First-principles data

Formula, Space group, System, Method, Remark, Result, expt.
NSe, C2/c, at 1 GPa, HSE06+D3(BJ), -, calculated Eg^dir 2.815 eV, -
NaGeH, P2₁/m, -, r2SCAN meta-GGA, -, calculated Eg^dir 0.434 eV, -
Ga₃In₂Sc₂N₇, R3m, -, revPBE0, -, calculated Eg^dir 2.921 eV, -
calcium zirconate, R3̄, -, PBE0+SOC, -, calculated Eg^dir 7.331 eV, -
PdRb₂C₂, P3̄m1, fixed K₂PdC₂ cell, DFT-LDA, -, calculated Eg^dir 1.650 eV, "unstrained PdRb2C2 (P-3m1): smallest direct gap = 2.77 eV (powder, diffuse reflectance)"
Mg₂CaP₂O₈, P3̄, -, r²SCAN+D4, -, calculated Eg^dir 5.710 eV, -
lithium zinc arsenide, P4/nmm, -, r²SCAN+rVV10, -, calculated Eg^dir 1.185 eV, "LiZnAs (F-43m): band gap = 1.51 eV (300 K, optical absorption edge)"
SiSn, P6₃mc, (0001)-plane biaxial strain: +2%, r²SCANh, -, calculated Eg^dir 0.650 eV; strain-induced change in total energy 10.19 meV atom⁻¹; avg. in-plane stress (+ = tension) 2.922 GPa, -
Cd4S3Se, Cm, -, r2SCAN meta-GGA, -, calculated Eg^dir 1.327 eV, -
GaAl₃C₂O₂, Fmm2, +1.6% [010] uniaxial strain, HISS, -, calculated Eg^dir 2.919 eV; strain-induced change in total energy 2.137 meV atom⁻¹; uniaxial stress σ (positive in tension) 3.807 GPa, -
CsBrF₂, Pnnm, -, HSE06 hybrid DFT, -, calculated Eg^dir 5.271 eV, -
Sn2Cd3SSe4, R3m, -, HSE06 hybrid DFT, doubtful, calculated Eg^dir 1.004 eV, -
silicon phosphide, R3̄m, (0001)-plane biaxial strain: -2%, HSE06+D3(BJ), -, calculated Eg^dir 2.908 eV, unstrained SiP (Cmc21): band gap = 1.71 eV
BiInO₄, P2/c, (001)-plane biaxial strain: -1.5%, HSE06 hybrid DFT, -, calculated Eg^dir 1.319 eV; strain-induced change in total energy 4.603 meV atom⁻¹; avg. in-plane stress (+ = tension) -3.887 GPa, -
stannite-type InZn₂CuS₄, -, -, MN15, -, calculated Eg^dir 3.610 eV, -
HCFC-31, P2₁, external pressure of 4 GPa, PBEsol+D3, -, calculated Eg^dir 5.980 eV, -
MgCN2, R-3m, +0.5% biaxial strain in the (11-20) plane, HSE06 hybrid DFT, -, calculated Eg^dir 5.895 eV; strain-induced change in total energy 0.408 meV atom⁻¹; avg. in-plane stress (+ = tension) 1.463 GPa, -
PbLaSbO₆, P312, external pressure of 20 GPa, LMBJ, -, calculated Eg^dir 4.296 eV, -
Bi₂LaLi₃, P3̄m1, -, DFT (PBEsol), doubtful: the gap is so narrow that the bands may be crossed or inverted, calculated Eg^dir 0.614 eV, -
AgNCO, Cmcm, -, DFT-LDA, -, calculated Eg^dir 2.050 eV, -
Ga2Al3As4N, R3m, -, HISS, -, calculated Eg^dir 0.501 eV, -
Ga4GeSb2Te, I-42m, -, HSE06 hybrid DFT, -, calculated Eg^dir 0.817 eV; harmonic average of the effective mass of holes over crystal directions 0.101 m_0, -
Cu2HgSnS4, I-42m, +1% uniaxial strain along [110], HISS, -, calculated Eg^dir 1.328 eV; strain-induced change in total energy 0.554 meV atom⁻¹; uniaxial stress σ (positive in tension) 0.848 GPa, "unstrained Cu2HgSnS4 (I-42m): band gap = 0.83 eV (powder, UV/Vis/NIR diffuse reflectance)"
MgNaAsO₄, I4̄, external pressure of 5 GPa, HSE06 hybrid DFT, -, calculated Eg^dir 6.454 eV, -